Calculated properties

- monoclinic C4Nb5TiW2 (No. 6), -0.8% strain applied along the [001] axis: PBEsol maximum first-shell bond length around niobium 2.195 Å, mean transverse strain ε_trans 0.237 %
- ScGaAlN3 (P3m1): PBEsol (remark: doubtful) harmonic average of the effective mass of holes over crystal directions 0.778 m₀
- orthorhombic BrClCu (No. 44): LDA (remark: doubtful) ΔEf -0.55 eV per atom
- Cu2ZnGeTe4 (I-42m), -1.5% uniaxial strain along [001]: PET-OMat-S (machine-learned potential) (remark: without LO-TO splitting) top zone-centre optical mode 213 cm⁻¹
- cubic CuNiPdZn (No. 216): LDA (remark: doubtful) electronic density of states near the Fermi level (within about 0.2 eV) 0.245 states/eV per atom
- trigonal ordered Ga0.5In0.5Sb (No. 156): PBEsol arithmetic mean of the Voigt and Reuss shear moduli 23.90 GPa, modulus of elasticity (Hill average) 61.09 GPa, elastic stiffness constant C11 79.34 GPa, elastic stiffness constant C12 31.44 GPa, elastic stiffness constant C13 23.53 GPa, elastic stiffness constant C33 97.28 GPa
- high-temperature BLaO3, +1% strain applied along the [001] axis: PBE cell volume per atom 13.2 Å3/atom [experimental value: unstrained BLaO3 (P21/m): volume 12.86 Å³/atom (diffraction)]
- triclinic GeN4O2Si2Ti (No. 1): LDA (remark: doubtful: it includes the strain energy of another functional's geometry) ΔEf -1.69 eV per atom